Task: estimate the DFT (PBEsol) result for a nanosheet of GeSe (germanium(II) selenide) (ε_biax = +2% in plane).
Answer: lowest optical phonon frequency at Γ (imaginary shown as negative) 63.12 cm^-1

Q: What does MACE-MPA-0+D3(BJ) (machine-learned potential) give for BaLaGaO4 [I4mm]?
A: The enthalpy of formation is -2.89 eV atom⁻¹.

Q: What does DFT (PBEsol) give for Ga₃AlB₂N₆ [#8] (under an applied pressure of 8 GPa)?
A: The direction-averaged hole mass mh (harmonic mean) is 0.703 m0.

Q: What does PBE+U give for Na₁₃AgNi₂O₉ [#143]?
A: The unit-cell edge length a is 6.658 Å and the c-axis length is 9.440 Å.

Q: What does rVV10 give for MnV [#187]?
A: The atomic volume is 12.6 Å3/atom.
As measured, MnV (Pm-3m) has a volume of 12.19 Å³/atom (diffraction).

Q: What does HSE06@PBE give for a sheet of GaS?
A: The ionisation energy is 6.77 eV.

Q: What does PET-OMat-S+D3(BJ) (machine-learned potential) give for WS₂ (tungsten(IV) sulfide) [#194]?
A: The lowest optical phonon frequency at Γ (imaginary shown as negative) is 22.69 cm^-1.

Task: estimate the HSEsol result for CdIn₄As₄Se [#160] (constrained to the CdIn₄As₄S lattice).
Answer: calculated band-gap energy 0.21 eV